DFT results

| formula | space group | case | measured | method | remark | result |
|---|---|---|---|---|---|---|
| zirconium diarsenide | Pnma, No. 62 | - | volume 18.87 Å³/atom (diffraction) | vdW-DF2 | - | volume 21.7 Å³/atom |
| sphalerite-type cadmium selenide | - | -0.75% biaxial strain parallel to (111) | unstrained CdSe (zincblende, F-43m): zone-centre TO phonon 169 cm⁻¹ (300 K) | PET-OMat-S (machine-learned potential) | without LO-TO splitting | highest optical phonon frequency at Γ 158 1/cm |
| cubic strontium stannate | Pm-3m, No. 221 | 4 GPa | SrSnO3 (Pnma) at ambient pressure: volume 13.13 Å³/atom (diffraction) | rigid-ion Morse (force field) | - | volume 13.1 Å³/atom |
| Cs2PdF6 | Fm-3m, No. 225 | uniaxial strain ε = -1% along [111] | - | r2SCAN | - | energy relative to the unstrained structure 0.237 meV atom⁻¹; σ (uniaxial, tension positive) -0.214 GPa |